First-principles data

At the PBEsol+D3(BJ) level, ZnTe shows a computed minimum direct band gap of 1.442 eV. In the lab, it shows a band gap of 2.28 eV (298 K). According to revPBE, hexagonal NaMg14Nb [No. 187] ((11-20)-plane biaxial strain: +3%) has a D(E) averaged from about 0.4 eV below to about 0.4 eV above EF of 0.560 states/eV per atom. According to PET-OMat-S (machine-learned potential), monoclinic Ta3W2C5 [No. 12] has a lowest zone-center optical phonon frequency (negative if imaginary) of 80.62 1/cm. At the PBEsol level, rhombohedral CdHgSeTe [No. 160] shows a ρ_calc of 6.839 g/cc, an average distance from each atom to its closest neighbor of 2.711 Å, a unit-cell parameter a of 4.468 Å, a unit-cell edge length c of 43.78 Å and an average Cd-site bond length (4 nearest neighbors) of 2.755 Å. According to PBE+D3(BJ), InSbSe3 [C2/m] has a heat of formation of -0.38 eV/atom. At the SevenNet-l3i5+D3(BJ) (machine-learned potential) level, MgZn7O8 [R3m] shows a heat of formation of -1.60 eV/atom. According to PBEsol, an isolated sheet of Bi2Te3 has an ionization potential of 5.35 eV. At the r2SCAN level, Ti3MoCN [Imm2] shows a D(E) averaged from about 0.2 eV below to about 0.2 eV above EF of 0.448 states/eV per atom. At the rev-vdW-DF2 level, 2H-WTe2 [No. 194] shows a volume per atom of 25.5 Å3/atom. According to SevenNet-0 (machine-learned potential), orthorhombic MgCd2ZnS4 [No. 47] has a volume per atom of 19.2 Å3/atom. According to PBE, trigonal Al3AsSb2 [No. 156] (under uniaxial strain of -1.5% in the [11-20] direction) has a unit-cell parameter a of 4.277 Å, a unit-cell edge length c of 21.20 Å, a ρ_calc of 3.988 g/cc, an average distance from each atom to its closest neighbor of 2.582 Å, a shortest As–neighbor distance in the first coordination shell of 2.499 Å and a longest As–X distance (X = first-shell neighbor) of 2.580 Å. According to GW (G0W0 from PBEsol), tetragonal Ga2AlPAs2 [No. 119] has a computed minimum direct band gap of 1.869 eV. At the PBE level, WMoN2 [Pmm2] (+1.5% uniaxial strain along [100]) shows a D(E) averaged from about 0.2 eV below to about 0.2 eV above EF of 0.542 states/eV per atom, a mean Fermi velocity ⟨vF⟩ of 5.275 10⁵ m/s, an E_strain of 3.608 meV/atom and a uniaxial stress (tension positive) of 7.436 GPa. At the PET-OMat-S (machine-learned potential) level, monoclinic NiFe [No. 12] (under uniaxial strain of +0.8% in the [001] direction) shows an E_strain of 0.482 meV/atom and a uniaxial stress (tension positive) of 1.761 GPa. At the LDA level, rhombohedral Ti4HfCN4 [No. 160] shows a unit-cell parameter a of 3.016 Å, a unit-cell edge length c of 36.80 Å, a ρ_calc of 7.527 g/cc, an average distance from each atom to its closest neighbor of 2.120 Å, a shortest C–neighbor distance in the first coordination shell of 2.111 Å and a longest C–X distance (X = first-shell neighbor) of 2.115 Å. At the PBE level, wurtzite AlAs [P63mc] (remark: without LO-TO splitting) shows a top zone-centre optical mode of 349 1/cm. When AlAs (zinc blende, F-43m) is measured, the highest zone-centre phonon is 363 cm⁻¹ (Raman).